{"compound": "Sc2AlN3", "space_group": "I4/mmm", "system": "at 1.5 GPa", "method": "hybrid DFT (HSE06)", "change in volume [%]": -0.666}
{"compound": "TaAl2W6Ti3", "space_group": "Imm2, #44", "method": "MACE-MPA-0 (machine-learned potential)", "volume [Å³ per atom]": 16.0}
{"compound": "stannite copper zinc germanium sulfide", "system": "+2.4% [001] uniaxial strain", "method": "hybrid DFT (HSE06)", "volume [Å³ per atom]": 19.0}
{"compound": "copper(II) selenide (CuSe)", "space_group": "Pmmn, #59", "method": "HSE06+D3(BJ)", "volume [Å³ per atom]": 16.7, "measured": "CuSe (P63/mmc): volume = 19.31 Å³/atom (diffraction)"}
{"compound": "NbW3", "space_group": "Immm, #71", "system": "at 6 GPa", "method": "DFT (r2SCAN)", "volume [Å³ per atom]": 16.0}
{"compound": "BaNi2Sn2O7", "space_group": "I4/mmm, #139", "method": "rigid-ion Morse (force field)", "remark": "not the ground state; without LO-TO splitting", "top optical phonon [cm⁻¹]": 720}
{"compound": "AsPO2F6", "space_group": "P-1, #2", "method": "HSE06+D3(BJ)", "theoretical smallest direct gap [eV]": 7.377}
{"compound": "MgBe2ZnS4", "space_group": "P-42m, #111", "system": "(001) in-plane biaxial strain of +2%", "method": "SOGGA", "lowest optical phonon at the zone centre (negative if imaginary) [cm⁻¹]": 109.4}
{"compound": "Pt7Au", "space_group": "Fm-3m, #225", "method": "DFT (r2SCAN)", "density of states within about 0.2 eV of the Fermi level [states/eV per atom]": 1.402}
{"compound": "Pd2In3", "space_group": "P-3m1", "system": "+1.2% uniaxial strain along [0001]", "method": "TM", "volume [Å³ per atom]": 19.7}
{"compound": "CuAs3O8", "space_group": "C2/m, #12", "method": "DFT (r2SCAN)", "remark": "doubtful: two programs disagree under PBEsol", "lattice constant b [Å]": 5.256, "lattice constant c [Å]": 7.551, "mean distance to the nearest neighbour [Å]": 1.711}
{"compound": "Hf2Ru3Sn", "space_group": "P-3m1, #164", "method": "DFT (r2SCAN)", "remark": "doubtful", "mean electron mass [electron masses]": 0.33}
{"compound": "YScAuAg", "space_group": "P4mm, #99", "method": "DFT (r2SCAN)", "resistivity at 300 K [μΩ cm]": 29.3}
{"compound": "MgZn4Se3Te2", "space_group": "Cm, #8", "method": "r2SCAN-L", "hole mass (harmonic mean over directions) [m_e]": 0.316}
{"compound": "MgLa2HfO6", "space_group": "R-3, #148", "method": "DFT (r2SCAN)", "mean electron mass [electron masses]": 2.56}
{"compound": "LaBiV2O8", "space_group": "I-4m2, #119", "method": "DFT-PBEsol", "shear modulus (Hill average) [GPa]": 34.48, "Young's modulus (Hill average) [GPa]": 94.23, "highest zone-centre vibration of the computed cell [cm⁻¹]": 871.2, "energy of mixing from BiVO4 and LaVO4 in the I41/amd structure [meV/atom]": 5.299, "Poisson's ratio (Hill average)": 0.366, "longitudinal speed of sound in a polycrystal [km/s]": 5.468}
{"compound": "Sc3InAl2N6", "space_group": "P3m1, #156", "method": "BLYP", "mean electron mass [electron masses]": 0.44}
{"compound": "rocksalt zirconium nitride", "system": "(111) in-plane biaxial strain of +1.5%", "method": "r2SCAN+D3(BJ)", "density of states within about 0.2 eV of the Fermi level [states/eV per atom]": 0.322, "mean Fermi velocity [10⁵ m/s]": 10.28, "Drude plasma energy (mean over directions) [eV]": 8.788, "Drude plasma energy (in the basal plane) [eV]": 8.776, "Drude plasma energy (along c) [eV]": 8.811, "resistivity times mean free path, ρλ (mean over directions) [10⁻¹⁶ Ω m²]": 6.782, "measured": "ZrN (Fm-3m): plasma energy = 8.08 eV (film, Drude-Lorentz fit to a published dielectric function), plasma energy = 7.66 eV (film, 295 K, Drude-Lorentz fit to published optical spectra)"}
{"compound": "Sc2Te2O6ClF", "space_group": "Pm", "method": "DFT (r2SCAN)", "remark": "without LO-TO splitting", "top optical phonon [cm⁻¹]": 842}
{"compound": "SrCaNBr", "space_group": "P-3m1, #164", "method": "DFT-PBEsol", "volume [Å³ per atom]": 21.7}
{"compound": "RbClF", "space_group": "I4/mmm", "method": "hybrid DFT (HSE06)", "energy of formation [eV per atom]": -1.86}
{"compound": "TaMoC2", "space_group": "R3m, #160", "method": "hybrid DFT (HSE06)", "energy of formation [eV per atom]": -0.33}
{"compound": "antifluorite magnesium silicide", "method": "DFT-PBEsol", "volume [Å³ per atom]": 21.1, "measured": "volume = 21.34 Å³/atom (diffraction)"}
{"compound": "antiperovskite Sr3SnO", "method": "MACE-MPA-0 (machine-learned potential)", "volume [Å³ per atom]": 27.5}